DFT results

ScZr3 [P63/mmc] by DFT-r2SCAN => net moment 0.00 μB per atom
iridium tungsten oxide (IrWO6) [P2_1/c, no. 14] by DFT-r2SCAN => net moment 0.00 μB per atom
barium gallium nitride (Ba3GaN3) [P6_3/m, no. 176] by DFT-HSE06 => net moment 0.00 μB per atom
Ti3CSe [Cmcm, no. 63] by DFT-r2SCAN => net moment 0.00 μB per atom
NaBaSbSe3 [P2_1/c, no. 14] by r²SCANh => net moment 0.00 μB per atom
olivine-type LiInSiO4 by DFT-r2SCAN => net moment 0.00 μB per atom
intermetallic ScZr7 [Immm, no. 71] by DFT-r2SCAN => net moment 0.00 μB per atom
HfRuGe [P-62m] by DFT-r2SCAN => net moment 0.00 μB per atom
Na3Fe(PO4)2 [C2/c] by r²SCAN+U => net moment 0.00 μB per atom [measured: saturation moment per atom = 0.375 μB (powder, in a saturating field, 1.4 K, pulsed-field magnetisation to 50 T)]
intermetallic Pt2ZnGa [Fm-3m, no. 225] by r²SCAN+rVV10 => net moment 0.00 μB per atom
manganese nickel arsenide (MnNi6As) [P4/mmm, no. 123] by r²SCAN+rVV10 => net moment 0.87 μB per atom
Cu2InGaTeS3 [P1, no. 1] by DFT-r2SCAN => net moment 0.00 μB per atom
Ba3SiBr2 [Immm, no. 71] by r²SCAN+rVV10 => net moment 0.00 μB per atom
intermetallic GdPd [Cmcm, no. 63] by DFT-r2SCAN (remark: the magnetic order is undecided) => net moment 3.71 μB per atom
intermetallic Fe2Co2Al7 [C2/m, no. 12] by DFT-r2SCAN => net moment 0.46 μB per atom
strontium tin selenide (SrSn3Se4) [R3m, no. 160] by HSEsol => net moment 0.00 μB per atom